[r2SCAN meta-GGA] Zr3Co8Cu (R3m): atomic volume = 13.3 Å³/atom
[r2SCAN meta-GGA] CaPd2As2 (#139): atomic volume = 19.0 Å³/atom
[r2SCAN meta-GGA] La3Ni2Ge2 (Immm): atomic volume = 23.7 Å³/atom
[r2SCAN+U] CuGaO3 (#148): atomic volume = 9.6 Å³/atom
[r2SCAN meta-GGA] BaReN3 (#15): atomic volume = 18.9 Å³/atom
[r2SCAN+rVV10] BiSb2Te3 (#164): atomic volume = 33.3 Å³/atom
[r2SCAN+rVV10] La2Rh2Zn (C2/c): atomic volume = 21.6 Å³/atom
[r2SCAN meta-GGA] In2Ge2O7 (Fd-3m): atomic volume = 10.5 Å³/atom; vs measured: In2Ge2O7 (C2/m): volume 12.73 Å³/atom (300 K, diffraction)
[r2SCAN meta-GGA] chromium niobate (CrNbO4) (#12): atomic volume = 12.4 Å³/atom
[r2SCAN meta-GGA] Ba3Mo2O9 (#167): atomic volume = 14.7 Å³/atom
[r2SCAN+U] Mn2Te3O8 (#15): atomic volume = 15.9 Å³/atom; vs measured: volume 15.67 Å³/atom (diffraction)
[r2SCAN meta-GGA] CdZnGe2As4 (#82): atomic volume = 23.9 Å³/atom
[r2SCAN meta-GGA] Zr4CN3 (#166): atomic volume = 12.3 Å³/atom
[r2SCAN meta-GGA] Hf4C3 (#12): atomic volume = 14.2 Å³/atom
[r2SCAN meta-GGA] Co5Cu (#38): atomic volume = 10.8 Å³/atom
[r2SCAN meta-GGA] Mn2Ni (Pnma): atomic volume = 12.9 Å³/atom